First-principles data

compound; space group; case; measured; method; V/N [Å^3/atom]
CuAlO2; I-42d; +1.6% biaxial strain in the (001) plane; unstrained CuAlO2 (R-3m): volume 10.04 Å³/atom (diffraction); PBEsol; 11
Nd11Mn4In9; Cmmm; -; -; PBE; 27